GGA-PBE predicts that a (112̄0)-oriented surface of BaSrF₄ [R3̄m] (4.3 Å thick film) has a computed direct band gap of 5.700 eV.
HSE06@PBE gives cubic Li₂S a computed direct band gap of 5.296 eV.
r2SCAN meta-GGA gives a sheet of WMoS2Se2 [Cm] (1 layer) a computed direct band gap of 1.798 eV. As measured, WMoS2Se2 (alloy, P63/mmc) has an optical gap of 1.74 eV (nanostructure, UV-Vis absorbance).
HSE06@PBE gives a 2D slab of Pb₃SnO₄ [Pmm2] (2 monolayers) a computed direct band gap of 2.558 eV.
GGA-PBE predicts that the (10-10) surface of Sc2GaN3 [P-3m1] (5.4 Å film) has a computed direct band gap of 2.153 eV.
DFT-LDA predicts that a (100)-oriented surface of LiC [Immm] (5.4 Å thick film) has a computed direct band gap of 3.292 eV.
rev-vdW-DF2 predicts that a 2D slab of SnO [Pmn2₁] (1 monolayer) has a computed direct band gap of 2.924 eV. Experiment gives bulk SnO (P4/nmm) a smallest direct gap of 2.27 eV.
PBE0@PBE predicts that a (100)-oriented surface of ZrO₂ [Pca2₁] (8.0 Å thick film) has a computed direct band gap of 6.347 eV. Experiment gives bulk ZrO2 (monoclinic, P21/c) a smallest direct gap of 5.3 eV (electron energy loss spectroscopy).